{"compound": "cubic ordered HgSe0.75S0.25", "space_group": "P-43m, no. 215", "method": "SevenNet-0 (machine-learned potential)", "atomic volume [A^3/atom]": 29.9}
{"compound": "trigonal Zn3SSeTe", "space_group": "P3m1, no. 156", "method": "PET-OMAD-S+D3(BJ) (machine-learned potential)", "atomic volume [A^3/atom]": 22.3}
{"compound": "In2SbAs", "space_group": "P-4m2", "method": "CHGNet 0.3.0 (machine-learned potential)", "atomic volume [A^3/atom]": 32.8}
{"compound": "orthorhombic SnHfO4", "space_group": "Cmmm, no. 65", "method": "r2SCAN+rVV10", "atomic volume [A^3/atom]": 12.3}
{"compound": "tetragonal TaNaS2O", "space_group": "P4/mmm, no. 123", "method": "SevenNet-l3i5 (machine-learned potential)", "atomic volume [A^3/atom]": 18.7}
{"compound": "tetragonal NiZr2", "space_group": "I4/mcm, no. 140", "experiment": "volume = 18.32 Å³/atom (diffraction)", "method": "EAM (force field)", "atomic volume [A^3/atom]": 17.8}
{"compound": "tetragonal K2Na2H3Cl", "space_group": "I4/mmm, no. 139", "method": "RPBE", "atomic volume [A^3/atom]": 24.5}
{"compound": "hexagonal Al3Lu", "space_group": "P6_3/mmc, no. 194", "method": "r2SCAN+SOC", "atomic volume [A^3/atom]": 18.3}
{"compound": "orthorhombic NiIrSi2", "space_group": "Pmc2_1, no. 26", "method": "MACE-MPA-0 (machine-learned potential)", "atomic volume [A^3/atom]": 13.3}
{"compound": "In2TeSe", "space_group": "R3m", "method": "PBE+D3(BJ)", "atomic volume [A^3/atom]": 31.9}
{"compound": "orthorhombic Sn4Pt", "space_group": "Ccce, no. 68", "experiment": "volume = 23.39 Å³/atom (diffraction)", "method": "DFT (PBEsol)", "atomic volume [A^3/atom]": 23.4}
{"compound": "half-Heusler NiErSb", "experiment": "volume = 20.55 Å³/atom (diffraction)", "method": "PET-OMat-S (machine-learned potential)", "atomic volume [A^3/atom]": 20.9}